First-principles data

At the r2SCAN+rVV10 level, ordered Sc0.5Al0.5N (space group I41/amd, #141) (-4.5% biaxial strain parallel to (110)) shows a calculated Eg of 0.9 eV.

At the HSE level, TiIrGeSi (space group Cmmm, #65) (constrained to the RuIrGeSi lattice) shows a calculated Eg of 0.0 eV.

According to HSE06+D3(BJ), 1T-SnSe2 (space group P-3m1, #164) (+4.5% [11-20] uniaxial strain, lateral dimensions fixed) has a calculated Eg of 0.9 eV. Experiment gives unstrained SnSe2 (P-3m1) a band gap of 1.03 eV.

At the DD-r2SCANH+SOC level, GaAl2As3 (space group C2221, #20) shows a calculated Eg of 2.2 eV.

According to HISS, Pb3Hg2SSe4 (space group R3m, #160) has a calculated Eg of 1.1 eV.

According to rSCAN, TiAl3 (space group I4/mmm, #139) (constrained to the CrAl3 lattice) has a calculated Eg of 0.0 eV. As measured, unstrained TiAl3 (phase not stated) has a band gap of 0 eV (metallic, no gap).

At the HSE level, LiGeP (space group R3m) shows a calculated Eg of 0.8 eV.

According to HSE, TiSe2 (space group P63mc) has a calculated Eg of 0.0 eV. Measurements on TiSe2 (1T, normal state (1x1x1), P-3m1) find a band gap of 0.08 eV (300 K, ARPES).

According to LDA, LaMnBiO6 (space group P312, #149) (remark: not the ground state) has a calculated Eg of 0.6 eV.

According to HSE, LiTlZrF6 (space group P312, #149) (+3% biaxial (0001) strain at constant perpendicular cell length) has a calculated Eg of 6.9 eV.

According to WC, Cs2MoO2S2 (space group C2/c) has a calculated Eg of 2.3 eV.

According to r²SCAN, WRh4 (space group I4/mmm, #139) has a calculated Eg of 0.0 eV.